At the vdW-DF-cx level, cubic titanium iron cobalt silicide (TiFeCoSi) [F-43m, no. 216] shows a ΔHf of -0.7 eV per atom.
At the r²SCAN0 level, tetragonal Mg4SSe2Te [P-4m2, no. 115] (+1.6% strain applied along the [110] axis) shows a calculated direct gap Eg,dir of 3.984 eV.
At the DFT (LDA) level, orthorhombic intermetallic Pt4AgTiCu4 [Pmmm, no. 47] shows a mean density of states in a window of roughly ±0.2 eV centred on EF of 0.516 states/eV per atom.
According to rev-vdW-DF2, Pb3Sn3S2Se4 [P-3m1] (remark: doubtful: it includes the strain energy of another functional's geometry) has a ΔHf of -0.6 eV per atom.
At the SevenNet-l3i5 (machine-learned potential) level, cubic antiperovskite Mg3NAs (at a pressure of 2.5 GPa) shows an average volume per atom of 15 Å³ per atom.
According to DFT (r2SCAN), Mo6N [P-31m] has a calculated VBM–CBM gap of 0.0 eV.
At the DFT (r2SCAN) level, monoclinic SnHgCu2Se3Te [Cm, no. 8] (-1.5% biaxial strain in (010), no Poisson relaxation) shows a frequency of the lowest Γ-point optical mode (negative values denote imaginary frequencies) of 31.15 cm^-1.
At the optPBE-vdW level, trigonal ZrSn2S4Se2 [P3m1, no. 156] shows a hole effective mass mh* harmonically averaged over directions of 0.336 m_e.
According to DFT (r2SCAN), orthorhombic Ti2SiGe3 [Amm2, no. 38] has a ΔHf of -0.2 eV per atom.
According to DFT (r2SCAN), monoclinic SnCd2Se3S [Cm, no. 8] has a static k value of 9.
According to PET-MAD-S 1.6 (machine-learned potential), tetragonal Ga5AsSb4 [I-4m2, no. 119] has a K0 of 52 GPa.
At the DFT (LDA) level, CdIn2GeAs4 [I-42m] shows a modulus of rigidity (Hill average) of 29.22 GPa, a Young's modulus (Voigt–Reuss–Hill average) of 75.74 GPa, a C11 of 89.23 GPa, a C12 of 48.69 GPa, a C13 of 49.33 GPa and a C33 of 84.33 GPa.
At the DFT (r2SCAN) level, Pt2Si [I4/mmm] (+2.4% biaxial strain in the (100) plane) shows an average volume per atom of 16 Å³ per atom. Measurements on unstrained Pt2Si (I4/mmm) find a volume of 15.49 Å³/atom (diffraction).
According to DFT (LDA), rhombohedral lanthanum gallium indium oxide (LaGaIn2O6) [R-3, no. 148] has an effective mass of electrons of 0.35 m_e.
According to rev-vdW-DF2, InS [R-3m] (-1% biaxial strain in the (0001) plane) has a strain-induced change in total energy of 1.554 meV per atom and a mean in-plane normal stress in the tension-positive convention of -0.889 GPa.
At the TM level, TiCu4Al [Cmmm] shows a mean density of states in a window of roughly ±0.2 eV centred on EF of 0.303 states/eV per atom.
According to hybrid DFT (HSE06), trigonal GaB2As2Sb [P3m1, no. 156] (remark: without LO-TO splitting) has a maximum zone-center phonon frequency (no LO-TO splitting) of 674 cm^-1.
At the DFT (PBEsol) level, hexagonal barium arsenide (BaAs) [P-6m2, no. 187] shows a frequency of the lowest Γ-point optical mode (negative values denote imaginary frequencies) of 82.14 cm^-1.
According to MACE-MPA-0 (machine-learned potential), monoclinic silver arsenide (Ag3As11) [Cm, no. 8] ((001) plane strained biaxially by +2%) (remark: doubtful: a label or description may not fit the structure that was computed) has a mean in-plane normal stress in the tension-positive convention of 1.046 GPa.
According to DFT (r2SCAN), rhombohedral ScCdAsSe [R3m, no. 160] has a lattice parameter a of 4.327 Å, a lattice parameter c of 21.11 Å, a volumetric mass density of 4.530 g/cm^3, a mean nearest-neighbour distance of 2.606 Å and a mean separation ⟨d⟩ between selenium and its 4 closest neighbors of 2.679 Å.
At the WC level, tetragonal lanthanum palladium zinc germanide (LaPdZnGe2) [I-4m2, no. 119] shows a mean density of states in a window of roughly ±0.2 eV centred on EF of 0.259 states/eV per atom.
According to PET-OMAD-S (machine-learned potential), rhombohedral intermetallic Ag2Cu3Al3 [R32, no. 155] (remark: doubtful: the cell is unstable against strain in DFT) has a C11 of 120.9 GPa, a C12 of 132.8 GPa, a C13 of 91.64 GPa, a C33 of 140.1 GPa and a C44 of 28.10 GPa.
At the DFT (r2SCAN) level, rhombohedral Sn2GeSi2 [R-3m, no. 166] (+1.6% biaxial strain in (0001), no Poisson relaxation) shows a mean density of states in a window of roughly ±0.2 eV centred on EF of 0.073 states/eV per atom, a strain-induced change in total energy of 5.794 meV per atom and a mean in-plane normal stress in the tension-positive convention of 2.200 GPa.
According to MACE-MPA-0 (machine-learned potential), hexagonal intermetallic MoCu2 [P6/mmm, no. 191] (remark: without LO-TO splitting) has a maximum zone-center phonon frequency (no LO-TO splitting) of 240 cm^-1.